First-principles data

## SOBr2 (P2_1/m)
SevenNet-l3i5+D3(BJ) (machine-learned potential) results
shear modulus (Hill average): 5.18 GPa
Young's modulus (Hill average): 13.56 GPa
Poisson's ratio (Hill average): 0.308

## TaMoAs2 (Imm2), +2% biaxial strain in the (100) plane
PBEsol+DMFT results
calculated band gap: 0.00 eV

## In5Ga2As3P4 (R3m)
hybrid DFT (HSE06) results
calculated band gap: 0.75 eV

## BeZn2CdS4 (P-42m), on the lattice of BeZn2CdSe4
DFT (PBEsol) results
static permittivity: 11.5

## L12 TaRh3
DFT (r2SCAN) results
remark: without LO-TO splitting
top optical phonon: 228 cm-1

## NbZrTa2Si2 (Fmm2)
vdW-DF-cx results
density of states within about 0.2 eV of the Fermi level: 0.628 states/eV per atom

## BaCu2O3 (Cmmm)
DFT (r2SCAN) results
energy of formation: -1.46 eV/atom

## Bi4Se3STe2 (Pm)
OFR2 results
mean electron mass: 0.16 m_e

## thenardite-type silver(I) sulfate
DFT (PBEsol) results
calculated band gap: 1.07 eV
measured: optical gap = 3.86 eV (at room temperature, by diffuse reflectance, on a polycrystalline sample)

## CClN (Pmmn), at 1.5 GPa
HSE06+D3 results
remark: without LO-TO splitting
top optical phonon: 2358 cm-1
measured: CClN (Pmmn) at ambient pressure: highest zone-centre phonon = 2210 cm⁻¹ (polycrystal, 78 K, Raman)

## CsRb2BiF6 (R3), +0.5% biaxial strain in the (0001) plane
DFT (r2SCAN) results
static permittivity: 6.4

## MgPbF6 (Fm-3m)
DFT (PBEsol) results
mean electron mass: 0.60 m_e

## Ti2Cu5Pd (I4/mmm)
WC results
density of states within about 0.4 eV of the Fermi level: 1.346 states/eV per atom
spin polarisation near the Fermi level: 12.10 %
largest spin moment on one atom: 0.429 μB

## NaSr2TlCl6 (R3)
DFT (r2SCAN) results
mean electron mass: 1.05 m_e

## Cd2Sc3InO8 (R-3m), -1.2% biaxial strain in the (0001) plane
SevenNet-0 (machine-learned potential) results
volume: 13.5 Å³/atom

## CsNaLiTaS4 (I-4), at 2 GPa
DFT (r2SCAN) results
volume: 26.0 Å³/atom